When wurtzite aluminum antimonide (+2.4% biaxial strain in the (0001) plane, other dimensions held) is calculated with GW (G0W0@PBE), the calculated bandgap energy is 1.1 eV. Experiment gives unstrained AlSb (zincblende, F-43m) a band gap of 1.6 eV (0 K). We ran HSE06@PBE on ordered Na0.5Li0.5YSe2 (space group Cm, No. 8) (on the lattice of NaLiY2S4) and found that its calculated bandgap energy is 1.9 eV. We ran MACE-MPA-0 (machine-learned potential) on Li2TaOsO6 (space group R3, No. 146) and found that its modulus of rigidity (Hill average) is 73.99 GPa, its VRH-averaged elastic modulus E is 184.7 GPa, its c11 is 214.7 GPa, its c12 is 54.56 GPa, its c13 is 90.28 GPa and its c33 is 200.2 GPa. When ordered Hf0.25Zr0.5Ti0.25O2 (space group Cm, No. 8) (at 12 GPa) is calculated with DFT-HSE06, the calculated bandgap energy is 4.5 eV. We ran DFT-PBE on ordered Ti0.25Zr0.75O2 (space group Pmm2, No. 25) and found that its calculated bandgap energy is 2.6 eV. We ran PET-OMat-S (machine-learned potential) on C14 WFe2 and found that its volume is 12 Å³ per atom. When Si5C3Ge2 (space group R3m, No. 160) (+1% biaxial strain in the (0001) plane) is calculated with DFT (LDA), the calculated bandgap energy is 0.0 eV. We ran DFT-PBEsol on diiron carbide (space group Pnnm, No. 58) (+3% biaxial strain in the (100) plane) and found that its DOS within ~0.2 eV of EF is 0.807 states/eV per atom, its spin polarization near the Fermi level is -55.15 %, its maximum spin magnetic moment on a single atom is 1.695 μ_B and its average in-plane stress (tensile positive) is 8.765 GPa. When ZB gallium(III) arsenide (-1.5% biaxial strain in the (001) plane) is calculated with DFT-r2SCAN, the strain-induced change in total energy is 4.034 meV per atom and the average in-plane stress (tensile positive) is -1.950 GPa. We ran revTPSS on TiSnSi2O8 (space group Immm, No. 71) (on the lattice of SnGeSi2O8) and found that its calculated minimum direct band gap is 2.073 eV. We ran DFT-PBE on RuCo3 (space group Pm-3m, No. 221) and found that its softest optical mode frequency at q = 0 (negative if unstable) is 174.8 cm^-1. When silicon dioxide (space group C2, No. 5) (+1% biaxial strain in the (001) plane) is calculated with HSE06@PBE, the calculated minimum direct band gap is 7.400 eV. In experiments on unstrained SiO2 (P42/mnm), the optical gap is 8.75 eV (single crystal, 290 K, optical absorption threshold). We ran DFT-PBEsol on WMoIrO9 (space group P4mm, No. 99) (at 6 GPa) (remark: doubtful: the average over energy may be far from the value at the Fermi level itself, and can even change the other way) and found that its DOS within ~0.4 eV of EF is 0.279 states/eV per atom. We ran HSE06@PBE on CuPt-ordered Ga0.5Al0.5As (at 1.5 GPa) and found that its calculated minimum direct band gap is 1.533 eV. We ran PET-OMat-S (machine-learned potential) on LiSbTe2 (space group R3m, No. 160) and found that its volume is 37 Å³ per atom. We ran DFT-r2SCAN on ZrTi2N3 (space group Immm, No. 71) (-3% biaxial strain in the (001) plane) and found that its DOS within ~0.2 eV of EF is 0.399 states/eV per atom, its strain-induced change in total energy is 36.17 meV per atom and its average in-plane stress (tensile positive) is -19.01 GPa. When W2MoSnS8 (space group P-6m2, No. 187) is calculated with GFN1-xTB (tight binding) (remark: doubtful: it relaxed to a cell whose proportions differ from the given one's by over 8%), the volume is 17 Å³ per atom. When AgAuS (space group Cmcm) (-0.75% biaxial strain in the (001) plane) is calculated with PBE0@PBE, the calculated minimum direct band gap is 1.823 eV. We ran PBE0@PBE on boron nitride (space group P6_3/mmc, No. 194) (started as NiAs type) and found that its calculated minimum direct band gap is 7.225 eV. Experiment gives BN (hexagonal (layered), P63/mmc) a smallest direct gap of 6.42 eV (film, 300 K, photocurrent excitation spectroscopy). We ran MACE-MPA-0 (machine-learned potential) on Pt3Ge (space group C2/m) (at 12 GPa) (remark: doubtful) and found that its volume is 15 Å³ per atom. When a 2D form of WRe2S3Se3 (+1% biaxial strain in its plane) is calculated with DFT-PBEsol, the strain-induced change in total energy is 2.313 meV per atom and the mean in-plane 2D stress (positive = tensile) is 1.293 N/m. We ran mBJ on Pb2TiSnO6 (space group P4/mmm, No. 123) (at 9 GPa) (remark: doubtful) and found that its CBM effective mass is 0.92 mₑ. When BaSc2SnO6 (space group R32, No. 155) is calculated with DFT-PBE, the volume is 14 Å³ per atom. When a 2D form of PbHgSe2 (+0.75% biaxial strain in its plane) is calculated with DFT-PBEsol (remark: doubtful), the ionisation energy is 5.9 eV. We ran MACE-MPA-0 (machine-learned potential) on NiFe (space group R-3m, No. 166) (+0.5% uniaxial strain along [0001]) and found that its volume is 11 Å³ per atom. Measurements on unstrained NiFe (P4/mmm) find a volume of 11.49 Å³/atom (diffraction). We ran DFT-PBE on titania-II and found that its ΔE relative to P21/c is -37.30 meV per atom. When GeZn2O3 (space group P3m1, No. 156) is calculated with DFT-PBE, the CBM effective mass is 0.28 mₑ. We ran DFT-PBE on Si2CO6 (space group C222, No. 21) and found that its CBM effective mass is 0.54 mₑ. We ran DFT-PBEsol on ordered SnS0.5Se0.5 (space group Pmm2, No. 25) (-1.5% uniaxial strain along [010]) and found that its calculated bandgap energy is 0.0 eV. We ran DFT-PBE on Nb2TiN3 (space group I4/mmm) (remark: doubtful: it includes the strain energy of another functional's geometry) and found that its ΔHf is -1.2 eV/atom. We ran CHGNet 0.3.0 (machine-learned potential) on RhPt2 (space group P-3m1, No. 164) (+2.25% biaxial strain in the (0001) plane) and found that its strain-induced change in total energy is 10.17 meV per atom and its average in-plane stress (tensile positive) is 4.426 GPa. We ran DFT-r2SCAN on YScInN3 (space group C2/m) and found that its minimum first-shell distance around Sc is 2.249 Å and its longest center-to-vertex distance in the Sc coordination polyhedron is 2.369 Å.